Computed values

Q: What does MACE-MPA-0 (machine-learned potential) give for orthorhombic Ga$_{2}$AlSb$_{3}$ (Imm2, no. 44)?
A: The E$_{f}$ is -0.2 eV per atom.

Task: estimate the GGA-PBE result for the (110) surface of LiFe2ZnAs2 (Pmma) (3.8 Å film) (remark: doubtful).
Answer: work function 4.3 eV

Q: What does r²SCAN give for a (100)-oriented surface of monoclinic VW$_{3}$Ge$_{2}$Si$_{6}$ (C2/m, no. 12) (film thickness 11.8 Å)?
A: The near-Fermi-level density of states (DOS, window half-width ≈ 0.2 eV) is 0.489 states/eV per atom.

Q: What does LDA give for a (10$\bar{1}$0)-oriented surface of hexagonal RbC$_{8}$ (P6/mmm, no. 191) (film thickness 17.2 Å)?
A: The near-Fermi-level density of states (DOS, window half-width ≈ 0.2 eV) is 0.430 states/eV per atom.

Q: What does r²SCAN give for monoclinic Ti$_{2}$Ni$_{2}$GeSi (P2$_{1}$/m, no. 11)?
A: The near-Fermi-level density of states (DOS, window half-width ≈ 0.4 eV) is 0.485 states/eV per atom.

Task: estimate the MACE-MPA-0 (machine-learned potential) result for monoclinic YTaO$_{4}$ (P2$_{1}$, no. 4).
Answer: mean atomic volume 12 A^3/atom
Experimentally, YTaO4 (P2/c) has a volume of 12.21 Å³/atom (diffraction).

Q: What does LDA give for HfTaZr6Si8 (Pm)?
A: The near-Fermi-level density of states (DOS, window half-width ≈ 0.4 eV) is 0.324 states/eV per atom and the mixing enthalpy with respect to Pm HfZr$_{3}$Si$_{4}$ and Pm TaZr$_{3}$Si$_{4}$ is -1.121 meV per atom.

Task: estimate the r²SCAN result for C substituting for N (next to 1 Hf and 5 Ti) in Hf2Ti3N5 (I4/mmm) (1 in 25).
Answer: near-Fermi-level density of states (DOS, window half-width ≈ 0.4 eV) 0.374 states/eV per atom